DFT results

| crystal | symmetry | system | functional | remark | result | measured |
|---|---|---|---|---|---|---|
| FeSe | P4/nmm | sheet, 1 layer | RPBE | doubtful | work function 4.24 eV | FeSe (P4/nmm): work function 5.05 eV (on the (001) face, by laser photoemission, on a cleaved crystal) |
| AlN3Sc2 | No. 10 | - | HSE06 hybrid DFT | - | calculated widest gap near the Fermi level 1.483 eV; calculated gap between filled and empty levels 1.483 eV | - |
| Cu3Ni3Sn2 | No. 187 | - | GGA-PBEsol | - | lattice constant a 5.345 Å; lattice constant c 4.223 Å | - |
| (11-20)-oriented Li5Mg surface | No. 187 | 7.7-Å-thick slab | PET-OMAD-S (machine-learned potential) | - | surface energy 0.52 J/m2 | - |
| rhombohedral Sb | R-3m | As substituting for Sb, 1.85% As | DFT-LDA | doubtful: the k-mesh, or the interpolation on it, may be too coarse | density of states within about 0.4 eV of the Fermi level 0.217 states/eV per atom | - |
| (1 1 0)-oriented zircon-type LaO4V surface | - | 5.3-Å-thick slab | HSE06 hybrid DFT | - | calculated band gap 4.84 eV | bulk LaO4V (monoclinic monazite, P21/c): band gap 3.5 eV (powder) |
| CdMgTe2 | P3m1 | neutral Te vacancy (next to 3 Cd and 1 Mg), 36-atom cell, from the pure elements | MACE-MPA-0+D3(BJ) (machine-learned potential) | - | defect formation energy 2.59 eV | - |
| RhCo3 | P-6m2 | - | GGA-PBEsol | - | density of states within about 0.4 eV of the Fermi level 1.128 states/eV per atom; spin polarisation near the Fermi level -24.73 %; largest spin moment on one atom 1.718 μB | - |
| Ge5Si9 | No. 44 | - | revTPSS | doubtful: it includes the strain energy of another functional's geometry | energy of formation 0.02 eV/atom | - |
| ordered In0.75Al0.25N | No. 6 | - | GFN1-xTB (tight binding) | - | volume 16.0 Å³/atom | - |
| (1 0 0)-oriented polar orthorhombic O2Zr surface | - | 7.8-Å-thick slab | DFT-LDA | - | electron affinity 4.15 eV | O2Zr (phase not stated): electron affinity 2.07 eV |
| NbWSe4 | Cm | sheet, 1 layer | r²SCAN+D3(BJ) | - | density of states within about 0.2 eV of the Fermi level 0.480 states/eV per atom | - |
| (11-20)-oriented Al2NP surface | No. 156 | 8.6-Å-thick slab | HSE06 hybrid DFT | - | ionization energy 5.49 eV | - |
| FeNi | No. 166 | - | GGA-PBEsol | - | lattice constant a 2.471 Å; lattice constant c 12.21 Å | - |
| MoS6VW | No. 8 | two-dimensional crystal, 2-layer stack | vdW-DF-cx | - | density of states within about 0.2 eV of the Fermi level 0.426 states/eV per atom | - |
| Mg6SeSTe4 | C2/m | - | PET-MAD-S 1.6 (machine-learned potential) | - | bulk modulus 52 GPa | - |
| IrRu2 | - | (0001) thin film, ≈13-Å-thick layer, film plane {111} in the underlying cubic frame, outermost Ru exchanged for Co | GGA-PBEsol | - | density of states within about 0.2 eV of the Fermi level 1.281 states/eV per atom; spin polarisation near the Fermi level -35.22 %; largest spin moment on one atom 1.764 μB | - |
| Si2Ge2H | - | sheet, with Cl for the outermost H | GGA-PBEsol | - | mean distance to the nearest neighbour 2.269 Å; height between the outermost atoms 14.70 Å; distance from a replaced site to the nearest atom of the rest of the film 2.059 Å | - |
| (10-10)-oriented Al2S3 surface | No. 167 | 7.0-Å-thick slab | HSE06 hybrid DFT | - | calculated band gap 3.23 eV | bulk Al2S3 (wurtzite): band gap 4.1 eV (298 K) |
| (0 1 0)-oriented Be3O4Zn surface | No. 38 | 6.8-Å-thick slab | MACE-MPA-0 (machine-learned potential) | - | surface energy 2.62 J/m2 | - |
| (0 1 0)-oriented Al2CdSb4Sn surface | No. 8 | 9.0-Å-thick slab | GGA-PBEsol | - | ionization energy 4.74 eV | - |
| Li2Sn5 | P4/mbm | Ga substituting for Li, 1 in 8 | GGA-PBEsol | - | lattice constant a 10.26 Å; lattice constant c 3.076 Å; mean distance from the doped site to its 12 nearest neighbours 3.116 Å; change in volume per atom 0.909 % | - |
| C3Ta2Zr | No. 164 | Sc atom occupying a Zr lattice site, 1 of 4 replaced | vdW-DF-cx | - | density of states within about 0.4 eV of the Fermi level 0.279 states/eV per atom | - |
| RuNiSi4 | P4/mmm | - | GGA-PBE | - | volume 14.3 Å³/atom | - |
| (11-20)-oriented AuNaTe surface | No. 194 | 7.1-Å-thick slab | PBE+D4 | - | calculated band gap 1.39 eV | - |
| Y2Tl5In | I4/mmm | neutral Tl vacancy (next to 2 In, 6 Tl and 4 Y), 32-atom cell, from the pure elements | r2SCAN meta-GGA | - | defect formation energy 0.51 eV | - |
| WSeTe | P63mc | sheet, 1 layer | rev-vdW-DF2 | doubtful | electron affinity 4.09 eV | - |
| CsNiCl3 | P63/mmc | - | optB88-vdW | doubtful: it includes the strain energy of another functional's geometry | energy of formation -1.47 eV/atom | - |
| CdPSe3 | No. 148 | two-dimensional crystal, 2-layer stack | PBE0@PBE | - | ionization energy 6.62 eV | - |
| BiSbS3 | Cm | sheet, 1 layer | PBE+D4 | - | calculated smallest direct gap 1.432 eV | - |
| monoclinic Cr3Se4 | No. 12 | - | RPBE | - | net moment 1.43 μB/atom | - |
| FeS | - | Bi atom occupying a Fe lattice site in a sheet, dopant: Bi, 25% | GGA-PBE | doubtful | work function 4.81 eV | - |